DFT results

L21 TmPd₂In
functional: r²SCAN
volume: 18.6 Å³/atom

RuRh₂ [C2/m]
functional: r²SCAN
volume: 13.7 Å³/atom

La₃Ni₂Ga₄ [C2/m]
functional: r²SCAN
volume: 21.6 Å³/atom

NiAsSe [P21/c]
functional: r²SCAN
volume: 17.1 Å³/atom
experiment: NiAsSe (P213): volume 16.66 Å³/atom (diffraction)